DFT results

trigonal Cd2CaAs2 (space group P-3m1) was studied in GW (G0W0@PBE), where its computed min. direct gap equals 0.607 eV.

MgZn7S6Se2 (space group P3m1) was studied in HSE06@PBE, where its computed min. direct gap equals 2.640 eV.

tetragonal TiZr3Ba4O12 (space group P4/mmm) was studied in PBE0, where its computed min. direct gap equals 4.211 eV.

orthorhombic AlGa2PAs2 (space group Imm2) (+1% biaxial strain in (001), no Poisson relaxation) was studied in HSE06@PBE, where its computed min. direct gap equals 1.683 eV.

Sn5Ge3O8 (space group Cm) (at 0.5 GPa) was studied in HSE06@PBE, where its computed min. direct gap equals 2.421 eV.

monoclinic In2YN3 (space group C2/c) (under biaxial strain of -1.5% in the (001) plane) was studied in LDA (VWN), where its computed min. direct gap equals 1.129 eV.

rhombohedral LaKTe2 (space group R-3m) was studied in DFT (PBEsol), where its computed min. direct gap equals 1.986 eV.

Within DFT (PBE), trigonal Al2InBN4 (space group P3m1) is found to have a computed min. direct gap of 1.097 eV.

trigonal V2Au4O7 (space group P-3m1) (with the lattice vectors of Tl4V2O7) was studied in hybrid DFT (HSE06), where its computed min. direct gap equals 1.220 eV.

Within DFT (PBE), PbAsO3 (space group Fm-3m) (at 8 GPa) is found to have a computed min. direct gap of 1.256 eV.

monoclinic InSc3N4 (space group C2/m) (+1.6% biaxial strain in (100), no Poisson relaxation) was studied in DFT (PBE), where its computed min. direct gap equals 1.462 eV.

elpasolite-type InAgCs2F6 (under uniaxial strain of +1.5% in the [001] direction) was studied in HSE06@PBE, where its computed min. direct gap equals 4.001 eV.

HfTiSe4 (space group Pc) (on the lattice of HfTiS4) was studied in hybrid DFT (HSE06) (remark: doubtful: the step to a band edge, which was taken from another method's bands, may not hold here), where its computed min. direct gap equals 0.801 eV.

monoclinic Sn2Cd2GeO8 (space group C2/m) was studied in TPSS, where its computed min. direct gap equals 0.827 eV.

Within GW (G0W0@PBE), tetragonal SnSiC2 (space group P-4m2) (under biaxial strain of +2.4% in the (001) plane) is found to have a computed min. direct gap of 2.499 eV.

Within DFT (r2SCAN), rhombohedral BiSbSTe2 (space group R3m) is found to have a computed min. direct gap of 0.278 eV.

monoclinic ZnHg2S3 (space group C2) (with the lattice vectors of Hg2ZnSe3) was studied in HSE06@PBE, where its computed min. direct gap equals 2.201 eV.

zincblende BP was studied in PBEsol+D3, where its computed min. direct gap equals 3.380 eV. As measured, BP (F-43m) has a smallest direct gap of 4.25 eV (film, photo- and electroreflectance).

Within DFT-LDA, alpha-In2CdSe4 (under biaxial strain of +1% in the (001) plane) is found to have a computed min. direct gap of 0.732 eV. When unstrained In2CdSe4 (pseudocubic, P-42m) is measured, the smallest direct gap is 1.72 eV (300 K, optical).

Within DFT-LDA, monoclinic Zn3MgO4 (space group Cm) is found to have a computed min. direct gap of 1.282 eV. Experiment gives Zn3MgO4 (alloy, P63mc) a band gap of 3.83 eV (film, optical absorption).

Within DFT (r2SCAN), monoclinic Sn8Pb2Se5Te5 (space group Cm) (under biaxial strain of -0.8% in the (001) plane) (remark: doubtful: the gap is so narrow that the bands may be crossed or inverted) is found to have a computed min. direct gap of 0.221 eV.

NaCl-type SnTe was studied in hybrid DFT (HSE06), where its computed min. direct gap equals 0.241 eV. Experimentally, it has a band gap of 0.3 eV (rock-salt, 0 K, direct).

Within hybrid DFT (HSE06), orthorhombic PbSnBa2O6 (space group Cmmm) (with the lattice vectors of Ba2SnTiO6) is found to have a computed min. direct gap of 2.428 eV.

Within rev-vdW-DF2, rhombohedral PbBrI (space group R3m) (under biaxial strain of +1.2% in the (0001) plane) is found to have a computed min. direct gap of 2.303 eV.